{"formula": "Fe2LuSiC", "sg": "Cmcm, orthorhombic", "xc": "DFT (r2SCAN)", "largest atom-resolved magnetic moment [Bohr magnetons]": 1.73, "saturation magnetisation μ_0M_s [T]": 0.00, "magnitude of the spin polarization at the Fermi level [%]": 0.0, "min(E_non-FM) − E_FM [meV per magnetic atom]": -100}
{"formula": "AlGd", "sg": "Cmcm, orthorhombic", "xc": "DFT (r2SCAN)", "net magnetic moment μ [μ_B/atom]": 0.00}
{"formula": "PtLaGe3", "sg": "I4mm, tetragonal", "xc": "DFT-PBE", "cell volume per atom [Å³ per atom]": 20.7}
{"formula": "CuPtPd(01-12) surface", "sg": "P-3m1, trigonal", "xc": "DFT (r2SCAN)", "surface energy γ [J/m²]": 1.63}
{"formula": "MoNiP", "sg": "P-62m", "case": "(11-21) surface", "xc": "PET-MAD (on structures that it relaxed, not DFT)", "CO dissociation barrier starting from the gas-phase molecule, with energies and relaxed structures from a machine-learned interatomic potential [eV]": 0.00, "dissociation barrier of adsorbed CO (MLIP, on MLIP-relaxed structures) [eV]": 1.96}
{"formula": "Hf2ScLiGe2", "sg": "P-4m2, tetragonal", "xc": "DFT-PBE", "density [g/cm^3]": 8.28, "energy relative to competing phases [meV atom⁻¹]": 127, "cohesive energy per atom [eV per atom]": 4.87, "DOS at E_F [per eV per atom]": 0.73}
{"formula": "ThCr2Si2-type Ni2SmAs2", "xc": "DFT (r2SCAN)", "density [g/cm^3]": 8.52, "energy relative to competing phases [meV atom⁻¹]": 23, "DOS at E_F [per eV per atom]": 0.35}
{"formula": "ThNF (thorium nitride fluoride)", "sg": "R-3m, rhombohedral", "xc": "DFT (r2SCAN)", "calculated E_g^dir [eV]": 2.58, "experiment": "band gap 3.0 eV (approximate experimental value)"}